First-principles data

In experiments on Mg3BN3 (P63/mmc), the volume is 12.46 Å³/atom (diffraction). Calculations on Mg<sub>3</sub>BN<sub>3</sub> (P4/mmm) with PET-OMAD-S (machine-learned potential) yield a volume of 11 Å³ per atom.

With rev-vdW-DF2, we obtain for HfSnS2Se2 (Pm) a volume of 25 Å³ per atom.

Calculations on InRu<sub>3</sub>Ta<sub>2</sub> (P4/mmm) with PET-MAD-S 1.6 (machine-learned potential) yield a volume of 16 Å³ per atom.

When unstrained Li2O (Fm-3m) is measured, the volume is 8.22 Å³/atom (diffraction). With GGA-PBEsol, we obtain for anticotunnite Li<sub>2</sub>O (-1% [010] uniaxial strain) a volume of 8 Å³ per atom.

Calculations on IrLaAs (I4<sub>1</sub>md) with r²SCAN yield a volume of 22 Å³ per atom.

With r²SCAN+SOC, we obtain for Pb<sub>3</sub>Si (Pmma) a volume of 36 Å³ per atom.

Calculations on Ga<sub>2</sub>CaSiP<sub>2</sub>N<sub>2</sub> (Fmm2) with OFR2 yield a volume of 16 Å³ per atom.

Calculations on Cd<sub>3</sub>ZnS<sub>2</sub>Te<sub>2</sub> (Fmm2) with PET-OMAD-S (machine-learned potential) yield a volume of 28 Å³ per atom.

With GGA-PBEsol, we obtain for MoCr<sub>3</sub>Nb<sub>2</sub> (R-3m) (+1% (0001) biaxial strain) a volume of 14 Å³ per atom.

Calculations on AlGaZn<sub>3</sub>S<sub>6</sub> (R3m) with rVV10 yield a volume of 20 Å³ per atom.

Calculations on Nb<sub>6</sub>TiZr<sub>2</sub> (Fmmm) (P = 9 GPa) with r²SCAN+D3(BJ) yield a volume of 18 Å³ per atom.

With AM05, we obtain for Sr4Ti3O10 (I4/mmm) (-1% biaxial strain in the (001) plane) a volume of 12 Å³ per atom.